Calculated properties

1. Ga<sub>2</sub>Al<sub>2</sub>N<sub>3</sub>As (space group Cm), (0 1 0) facet, t<sub>film</sub> = 8.4 Å: DFT (PBEsol) EA 4.00 eV
2. TaNbAsP (space group Imm2), (1 0 0) facet, t<sub>film</sub> = 5.1 Å: PET-MAD-S 1.6 (machine-learned potential) surface energy per unit area 2.56 J/m²
3. TiCu, (100) film, about 8 Å thick, with Al for the outermost Cu: vdW-DF-cx E<sub>vac</sub> − E<sub>F</sub> 3.47 eV
4. In<sub>6</sub>Te<sub>2</sub>Se<sub>3</sub>S (space group Cm), sheet, 2L: PBE+D3(BJ) VBM depth below vacuum 5.40 eV
5. orthorhombic BaCl<sub>2</sub>, (0 1 0) facet, t<sub>film</sub> = 7.0 Å: DFT (PBEsol) EA 1.90 eV
6. TiGeSb (space group P4/nmm): DFT (PBEsol) DOS within ~0.4 eV of E<sub>F</sub> 0.454 states/eV per atom
7. CsCl-type HfRu, (1 1 0) facet, t<sub>film</sub> = 9.1 Å: PET-OMAD-S (machine-learned potential) surface energy per unit area 2.33 J/m²
8. Pb<sub>2</sub>TiSnO<sub>6</sub> (space group Amm2), (0 1 0) facet, t<sub>film</sub> = 8.0 Å: DFT-LDA VBM depth below vacuum 5.72 eV
9. Ti<sub>2</sub>C (space group Fd-3m): DFT (PBE) lattice parameter along the a axis 8.634 Å, crystal density 4.448 g/cc, average nearest-neighbor distance ⟨d<sub>NN</sub>⟩ 2.108 Å, shortest interatomic contact 2.108 Å [measured: a = 8.6 Å (ordered carbon vacancies, 33 at.% C)]
10. orthorhombic CrB, C-for-B substitution (CB), sublattice concentration 1/12: DFT (PBEsol) lattice parameter along the a axis 2.896 Å, unit-cell parameter b 7.749 Å, lattice parameter c 2.883 Å, doped-site bond distance d<sub>avg</sub>, averaged over the 2 nearest neighbours 1.724 Å, change in cell volume per atom -0.638 %
11. LiGaSe<sub>2</sub> (space group R3m), neutral Se monovacancy (VSe) (next to 3 Ga and 1 Li), pure-element reservoirs, 28-atom supercell: MACE-MPA-0 (machine-learned potential) E<sub>form</sub> 2.65 eV
12. TiVO<sub>4</sub> (space group Cmmm), (0 1 0) facet, t<sub>film</sub> = 6.6 Å: MACE-MPA-0 (machine-learned potential) surface energy per unit area 0.32 J/m²
13. GeCrTe<sub>3</sub> (space group R-3), sheet, 2L: DFT (PBEsol) largest local spin magnetic moment μ<sub>spin</sub> 3.087 μ_B
14. Ti<sub>3</sub>CN<sub>2</sub> (space group C2/m), Nb-for-Ti substitution (NbTi) (site 1 of 2), sublattice concentration 1/15: DFT (PBEsol) lattice parameter along the a axis 5.194 Å, unit-cell parameter b 9.026 Å, lattice parameter c 3.003 Å, doped-site bond distance d<sub>avg</sub>, averaged over the 6 nearest neighbours 2.157 Å, change in cell volume per atom 0.966 %
15. HfZrTi<sub>2</sub>O<sub>8</sub> (space group P1): DFT (PBE) avg. distance from Hf to its 7 NNs 2.156 Å
16. Cd<sub>2</sub>PI (space group P3m1): PBEsol+D3 (remark: doubtful: it includes the strain energy of another functional's geometry) E<sub>form</sub> -0.27 eV/atom
17. CoAg, (11-20) film, about 8 Å thick ({110} on the underlying cubic axes), with Rh for the outermost Ag: DFT (PBE) calculated energy gap 0.00 eV
18. 4H-SiC, neutral C self-interstitial (C<sub>i</sub>), 72-atom supercell: DFT (PBE) calculated largest spacing between adjacent energy levels near the Fermi level 0.906 eV, calculated gap between the highest occupied and lowest unoccupied levels 0.058 eV [measured: undoped SiC (4H, P63mc): band gap 3.26 eV (below 5 K)]
19. Al<sub>2</sub>NP (space group R3m), (11-20) facet, t<sub>film</sub> = 6.9 Å: PBE+D3 VBM depth below vacuum 5.25 eV
20. NiCuSb<sub>2</sub> (space group P-3m1): r2SCAN meta-GGA lattice parameter along the a axis 4.063 Å, lattice parameter c 5.109 Å, crystal density 8.315 g/cc, average nearest-neighbor distance ⟨d<sub>NN</sub>⟩ 2.584 Å, shortest interatomic contact 2.554 Å [measured: a = 4.057, c = 5.134 Å (300 K, synchrotron powder XRD)]
21. NiTe (space group R-3m), sheet, 1 layer: PBE+D3(BJ) cleavage energy 0.88 J/m²
22. Sc<sub>3</sub>YIn<sub>2</sub>Al<sub>3</sub>N<sub>9</sub> (space group P31m): DFT (PBEsol) conduction-band effective mass 0.50 m₀
23. WMo2Si6 (space group C222), (001) surface, 13.1 Å film: DFT (PBE) E<sub>vac</sub> − E<sub>F</sub> 4.16 eV
24. B1 YSb, (0 0 1) facet, t<sub>film</sub> = 15.3 Å: r²SCAN+rVV10 E<sub>vac</sub> − E<sub>F</sub> 4.17 eV